DFT results

* MgGeN₂ (R3̄m, #166): PET-OMAD-S (machine-learned potential) B_0 193 GPa
* TiCuGe (P-62m), on the lattice of TiPdGe: DFT (PBEsol) (remark: doubtful) room-temperature resistivity 143.4 μΩ·cm
* Ni3In2Se2 (R-3m), -2.25% biaxial strain in the (11-20) plane: vdW-DF-cx density of states N(E) averaged over approximately E_F ± 0.2 eV 0.526 states/eV per atom
* AlCdAsSe (R3m, #160), -2% biaxial strain in the (0001) plane: hybrid DFT (HSE06) calculated lowest direct band-gap energy E_dir 1.949 eV
* ordered Cs₀.₅Rb₀.₅NaSe (P4mm, #99): DFT (r2SCAN) frequency of the lowest Γ-point optical mode (negative values denote imaginary frequencies) 54.16 1/cm, mean electronic dielectric constant ε_∞ 3.652, polarization-averaged long-wavelength refractive index 1.911, n_e − n_o -0.005
* HfGaSb (P4/nmm): OFR2 cell volume per atom 20.7 A^3/atom
* LaFCl₂ (P6₃/mmc, #194): PET-MAD-S 1.6+D3(BJ) (machine-learned potential) cell volume per atom 23.2 A^3/atom
* PbO (Imm2, #44), +0.8% biaxial strain in the (001) plane: TASK calculated energy gap 2.44 eV [lab value: unstrained PbO (tetragonal, P4/nmm): band gap = 1.9 eV (indirect)]
* TlAsTe₂ (R3m, #160): hybrid DFT (HSE06) cell volume per atom 31.0 A^3/atom
* Ti₄N (Cmmm, #65): HISS density of states N(E) averaged over approximately E_F ± 0.2 eV 0.261 states/eV per atom
* ordered Hg₀.₂Mg₀.₈S (I4̄m2, #119): PET-MAD-S 1.6+D3(BJ) (machine-learned potential) frequency of the lowest Γ-point optical mode (negative values denote imaginary frequencies) 33.08 1/cm
* CdIn2SiN4 (I-42m), at 10 GPa: MACE-MPA-0 (machine-learned potential) cell volume per atom 13.1 A^3/atom
* Sn2TaSb3O12 (P1): DFT (r2SCAN) formation enthalpy -1.78 eV/atom
* Ir₄Sb₃AsTe₄ (Cm, #8): DFT (PBEsol) formation enthalpy -0.39 eV/atom
* GaIn₂NAs₂ (Imm2, #44): DFT (PBEsol) density of states N(E) averaged over approximately E_F ± 0.2 eV 0.113 states/eV per atom, G_VRH 33.35 GPa, VRH-averaged elastic modulus E 87.08 GPa, Poisson's ratio (Voigt–Reuss–Hill average) 0.305, empirically estimated Vickers hardness 5.036 GPa, longitudinal sound velocity v_l (polycrystalline) 4.452 km s⁻¹
* NbHf₃C₄ (Pm3̄m, #221): hybrid DFT (HSE06) Poisson's ratio (Voigt–Reuss–Hill average) 0.194, longitudinal sound velocity v_l (polycrystalline) 6.833 km s⁻¹, aggregate shear-wave velocity V_S 4.212 km s⁻¹, elastic Debye temperature θ_D 603.0 K
* InAl3P2Sb2 (R3m), +1.5% biaxial strain in the (0001) plane: DFT (PBEsol) (remark: without LO-TO splitting) ω_max(Γ) 420 1/cm
* Mg₆Se₂TeS₃ (P1, #1): DFT (r2SCAN) B_0 52 GPa
* BiNaF₆ (P312, #149): DFT (PBEsol) cell volume per atom 16.3 A^3/atom [lab value: BiNaF6 (R-3): volume = 16.36 Å³/atom (diffraction)]
* Fr2NbSeCl5 (I4mm): DFT (PBEsol) cell volume per atom 31.8 A^3/atom
* Fe2CrCSn (P4/mmm): DFT (PBEsol) formation enthalpy -0.04 eV/atom
* AgCuLaGe₂ (I4̄m2, #119): r2SCAN+rVV10 density of states N(E) averaged over approximately E_F ± 0.2 eV 0.253 states/eV per atom
* Pb4SSe2Te (P4/mmm), +1% biaxial strain in the (001) plane, other dimensions held: AM05 strain energy per atom 2.233 meV atom⁻¹, average of the two in-plane principal stresses (tension taken as positive) 1.256 GPa
* ZrNbCGe (P-3m1): PET-MAD-S 1.6 (machine-learned potential) c44 146.9 GPa, Poisson's ratio (Voigt–Reuss–Hill average) 0.267, longitudinal sound velocity v_l (polycrystalline) 6.222 km s⁻¹, aggregate shear-wave velocity V_S 3.507 km s⁻¹, elastic Debye temperature θ_D 467.7 K
* Ta₂ZrC₂ (Immm, #71): DFT (r2SCAN) crystal density 11.36 g/cm3, average nearest-neighbor distance 2.205 Å, lattice constant a 3.239 Å, lattice constant b 4.339 Å, lattice constant c 9.930 Å, ⟨d_NN⟩ (Zr site, 4-fold coordination) 2.335 Å
* ordered In₀.₂Al₀.₈As₀.₂P₀.₂Sb₀.₆ (Cm, #8): PET-OMat-S (machine-learned potential) G_VRH 29.33 GPa, VRH-averaged elastic modulus E 74.40 GPa, highest Gamma-point phonon wavenumber of the calculated cell 386.9 1/cm, excess enthalpy over a mechanical mixture of Cm InAl₄As₂Sb₃ and Cm InAl₄P₂Sb₃ 0.520 meV atom⁻¹, Poisson's ratio (Voigt–Reuss–Hill average) 0.268, empirically estimated Vickers hardness 4.429 GPa
* Al₂WTi₃ (P4/mmm, #123): DFT (r2SCAN) lattice constant a 3.235 Å, lattice constant c 9.232 Å, crystal density 6.554 g/cm3, average nearest-neighbor distance 2.743 Å, average nearest-neighbor distance around Ti (CN = 8) 2.758 Å
* RhZnTlI₆ (P312, #149): DFT (r2SCAN) formation enthalpy -0.64 eV/atom
* BaBSe₃ (P1, #1), on the lattice of BaBS3: DFT (r2SCAN) (remark: without LO-TO splitting) ω_max(Γ) 856 1/cm
* Bi₂ZnTe (R3m, #160): rev-vdW-DF2 calculated energy gap 0.00 eV
* Pd5In (P4/mmm), on the lattice of Au5In: DFT (r2SCAN) c-axis resistivity scaling figure of merit (ρ_0λ) 13.34 10⁻¹⁶ Ω m²
* Ir₂SrAs₂ (I4/mmm, #139): DFT (PBEsol) formation enthalpy -0.60 eV/atom